| Crystal | Space group | Case | Functional | Remark | Maximum zone-center phonon frequency (no LO-TO splitting) [1/cm] | measured |
|---|---|---|---|---|---|---|
| orthorhombic barium germanate | Amm2, No. 38 | - | DFT (PBEsol) | without LO-TO splitting | 704 | - |
| trigonal CdZnO₂ | P3m1, No. 156 | - | PET-OMat-S (machine-learned potential) | without LO-TO splitting | 511 | - |
| monoclinic HfCo₂NiSi₄ | Pm, No. 6 | - | SevenNet-0 (machine-learned potential) | without LO-TO splitting | 427 | - |
| tetragonal K₂CdSiSe₄ | I4̄, No. 82 | uniaxial strain ∥ [110]: +1% | PET-OMAD-S (machine-learned potential) | without LO-TO splitting | 408 | - |
| In3GaP4 | P-4m2 | +0.8% biaxial strain in the (001) plane | DFT (PBE) | without LO-TO splitting | 328 | - |
| wurtzite SiGe | P6₃mc, No. 186 | biaxially strained by +3.6% in the (0001) plane, cell otherwise fixed | vdW-DF-cx | without LO-TO splitting | 377 | Si0.5Ge0.5 (diamond-type random alloy, Fd-3m): highest zone-centre phonon 490 cm⁻¹ (film, 300 K, Raman scattering) |
| Ag2TaNbO6 | P4/mmm | - | SevenNet-0 (machine-learned potential) | without LO-TO splitting | 886 | - |
| orthorhombic In₂GaP₃ | Imm2, No. 44 | [010]–[001] shear strain: +6.75% | r2SCAN meta-GGA | without LO-TO splitting | 370 | - |